Simulation summary

r2SCAN gives the (101) surface of Na2BeSnS4 [I-4] a surface energy γ of 0.41 J/m².
r2SCAN+rVV10 predicts that Ba3Zn5 [P63/mmc] has a bulk elastic modulus of 34 GPa.
HSE06 gives orthorhombic BaSi2 [Pnma] a computed bandgap energy of 1.28 eV. As measured, BaSi2 (Pnma) has a band gap of 1.24 eV (diffuse reflectance).
rev-vdW-DF2 predicts that bismuth disulfide [C2/m] has a formation enthalpy of -0.35 eV per atom.
r2SCAN gives a full-Heusler TiRu2Si(110) slab a surface energy γ of 2.70 J/m².
r2SCAN gives CrMn3Se6 [R-3] a magnetic moment of 1.50 μ_B/atom.
r2SCAN+rVV10 gives Ni5AsTe2 [I4/mmm] a volume per atom of 16.1 Å³/atom.
r2SCAN predicts that Ga4Zr5 [P63/mcm] has a max. atomic moment of 0.22 μB, a magnetisation μ_0M of 0.00 T, a Fermi-level spin polarization magnitude of 0.00 % and a ferromagnetic stabilization energy relative to the lowest competing magnetic order of -7 meV per magnetic atom.
r2SCAN+rVV10 gives a NbCa2O4(001) slab [Pbca] a surface energy γ of 1.07 J/m².
TASK predicts that Ti3La4O12 [R-3] has a computed direct–fundamental bandgap difference (TASK) of 0.00 eV.
r2SCAN+rVV10 gives ZrGeSb [P4/nmm] a mass per unit volume of 7.54 g/cm^3, an energy relative to the most stable decomposition products of 2 meV per atom, a cohesive energy E_c of 4.96 eV per atom and a D(E_F) of 0.31 per eV per atom.
RPBE gives the (131) surface of Ti6C5 [C2/m] a DFT (RPBE) adsorption energy for H* of -0.992 eV.